Computed values

compound  space group  system  experiment  method  atomic volume [Å³ per atom]
cubic nickel antimonide (NiSb)  No. 225  -  NiSb (P63/mmc): volume 17.22 Å³/atom (diffraction)  MACE-MPA-0 (machine-learned potential)  18.5
trigonal Ca-Mg-Bi compound CaMg2Bi2  No. 164  -  volume 29.76 Å³/atom (diffraction)  DFT (r2SCAN)  30.1
tetragonal SrBiS2F  No. 129  -  volume 22.98 Å³/atom (300 K, diffraction)  PET-MAD-S 1.6+D3(BJ) (machine-learned potential)  22.6
NbIr3  Pm-3m  -  volume 14.75 Å³/atom (diffraction)  DFT-PBEsol  14.6
wurtzite GaN  P63mc  +0.75% biaxial strain in the (0001) plane  unstrained GaN (P63mc): volume 11.52 Å³/atom (diffraction)  Tersoff (force field)  11.5
monoclinic Sr2MnMoO6  -  -  volume 12.81 Å³/atom (diffraction)  PBE+U  13.3
monoclinic Sc-Nb-Ni compound ScNbNi2  No. 6  -1.5% uniaxial strain parallel to [001]  -  DFT-PBE  15.3
orthorhombic Zn4STe2Se  No. 25  -  -  RPBE  27.4
orthorhombic tantalum niobium nitride (TaNb3N4)  No. 44  -  -  DFT (r2SCAN)  10.9
rock-salt ZrN  Fm-3m  +1% biaxial strain in the (001) plane  unstrained ZrN (Fm-3m): volume 11.99 Å³/atom (diffraction)  DFT-PBEsol  12.0
sphalerite (ZnS)  -  ε_biax = +1.5% in the (001) plane  unstrained ZnS (F-43m): volume 19.84 Å³/atom (diffraction)  PBE+D3  19.8
monoclinic Mn2SeTe  No. 10  -  -  DFT (r2SCAN)  22.5
rhombohedral lanthanum bismuth aluminum oxide (LaBiAl2O6)  No. 155  ε_biax = +0.75% in the (0001) plane  -  CHGNet 0.3.0+D3(BJ) (machine-learned potential)  11.0
orthorhombic HgZn2S2Se  No. 44  -  -  SevenNet-0+D3(BJ) (machine-learned potential)  22.5
SiGe  Amm2  -  -  Tersoff (force field)  21.3
trigonal Sn3S5Se  No. 156  0.5 GPa  -  DFT (LDA)  21.6